Computed values

At the r²SCAN level, ScCdS$_{2}$ in R-3m shows a resistivity–mean free path product in the basal plane of 25.48 10⁻¹⁶ Ω m² and a bulk resistivity × MFP, c direction of 9.558 10⁻¹⁶ Ω m². According to HSE, PdTa$_{2}$ in I4/mcm has a density of electronic states g(E) within roughly 0.2 eV on either side of the Fermi level of 0.704 states/eV per atom. According to GGA-PBEsol, Ca$_{2}$PAt in R-3m has a total (electronic + ionic) dielectric constant of 12.8. According to OFR2, NbTaN in P-3m1 has a ΔE$_{f}$ of -0.96 eV per atom. According to GGA-PBEsol, LiLa2AuO2Te2 in P-4m2 (-0.75% biaxial strain in the (001) plane) has a calculated E$_{g}$^dir of 1.277 eV. At the HSE12s level, SrZn2Bi2 in P-3m1 shows an atomic volume of 29.6 Å^3/atom. At the GGA-PBEsol level, CuLiSe in P-6m2 shows a min. optical phonon freq. at Γ (imag. as negative) of 75.78 cm^-1. According to DFT-LDA, Sr$_{3}$AsCl$_{3}$ in Pm-3m has a calculated VBM–CBM gap of 1.27 eV. At the r²SCAN level, In$_{6}$Ir in P4/mmm (remark: doubtful) shows a density of electronic states g(E) within roughly 0.2 eV on either side of the Fermi level of 0.469 states/eV per atom. At the r2SCAN+rVV10 level, RuCoAl in Cmcm shows an atomic volume of 12.8 Å^3/atom. According to BEEF-vdW, ordered VI$_{1.25}$Br$_{0.75}$ in Cm (remark: not the ground state) has a ΔE$_{f}$ of -0.84 eV per atom. At the GGA-PBEsol level, SnGa$_{6}$ZnN$_{8}$ in P-42m shows a bulk modulus K of 176 GPa. At the GGA-PBEsol level, Th$_{2}$NBiO in P3m1 shows a min. optical phonon freq. at Γ (imag. as negative) of 79.30 cm^-1. According to r²SCAN, Zn$_{4}$Mg$_{2}$S$_{5}$Se in Pmm2 has a ΔE$_{f}$ of -0.97 eV per atom. At the HSE level, AlInPAs in R3m shows a calculated E$_{g}$^dir of 2.046 eV. At the PBEsol+DMFT level, NbTa$_{3}$Hf$_{2}$C$_{6}$ in P-3m1 shows a long-time d-shell moment in the paramagnet (maximum over sites) of 0.000 μ_B, a max. instantaneous d moment of 1.662 μ_B and a quasiparticle mass enhancement factor m*/m$_{b}$ of 1.013. According to HISS, MoW$_{3}$S$_{3}$Se$_{5}$ in P3m1 ((0001) biaxial strain, ε = -2%) has a calculated VBM–CBM gap of 1.28 eV. At the vdW-DF level, La$_{2}$Cu$_{2}$GeSn in P-6m2 (remark: doubtful: it includes the strain energy of another functional's geometry) shows a ΔE$_{f}$ of -0.56 eV per atom. According to SG4, AlZn$_{2}$Y$_{4}$Li in R-3m has a density of electronic states g(E) within roughly 0.2 eV on either side of the Fermi level of 1.014 states/eV per atom. According to r²SCAN, AuAg$_{2}$Hf in I4/mmm has a density of electronic states g(E) within roughly 0.2 eV on either side of the Fermi level of 0.499 states/eV per atom, a mean magnitude of the group velocity on the Fermi surface of 4.890 10⁵ m/s, a G$_{Hill}$ of 38.35 GPa, an E$_{VRH}$ of 105.4 GPa, a C11 of 172.3 GPa and a C12 of 143.2 GPa. At the SevenNet-0 (machine-learned potential) level, Cr$_{4}$W$_{3}$Nb$_{2}$ in P-3m1 shows a min. optical phonon freq. at Γ (imag. as negative) of 69.00 cm^-1. According to SCAN+rVV10, ordered SiSe$_{1.5}$S$_{0.5}$ in P2$_{1}$ has a CBM effective mass of 0.63 m_e. According to PET-OMat-S (machine-learned potential), Ir$_{2}$FeMn in I-4m2 has a ΔE$_{f}$ of -0.13 eV per atom. According to LC-ωPBE, Li$_{2}$SiSSe$_{2}$ in Imm2 has a min. optical phonon freq. at Γ (imag. as negative) of 59.59 cm^-1. According to rVV10, Zr2AgAuZn2 in P-6m2 (remark: doubtful: it includes the strain energy of another functional's geometry) has a ΔE$_{f}$ of -0.31 eV per atom. At the SCAN+rVV10 level, LiPtTi$_{4}$ in P4/mmm (-2.4% equibiaxial strain in (110), other strain components zero) shows a density of electronic states g(E) within roughly 0.2 eV on either side of the Fermi level of 0.532 states/eV per atom. According to SevenNet-0 (machine-learned potential), Al$_{5}$Co$_{4}$Ta in P4/mmm has an atomic volume of 12.7 Å^3/atom. At the SG4 level, Cu$_{2}$YGeAs in I4mm shows a ΔE$_{f}$ of -0.57 eV per atom. According to r²SCAN, Cu2AlInSeSTe2 in P1 has an atomic volume of 25.0 Å^3/atom. At the GGA-PBEsol level, PtTaGe in P2$_{1}$/m shows a ΔE$_{f}$ of -0.41 eV per atom. According to r²SCAN, magnesium orthosilicate in Cmc2$_{1}$ (under 15 GPa) (remark: without LO-TO splitting) has a highest Γ-point phonon frequency of 958 cm^-1. Experiment gives Mg2SiO4 (Fd-3m) at ambient pressure a highest zone-centre phonon of 834 cm⁻¹ (Raman). According to G0W0+BSE, H$_{2}$HgNCl in Pmma (uniaxial strain ε = +0.5% along [010]) has a binding energy of the lowest Q = 0 exciton of 0.572 eV and a n$_{BSE}$(589 nm) of 1.926.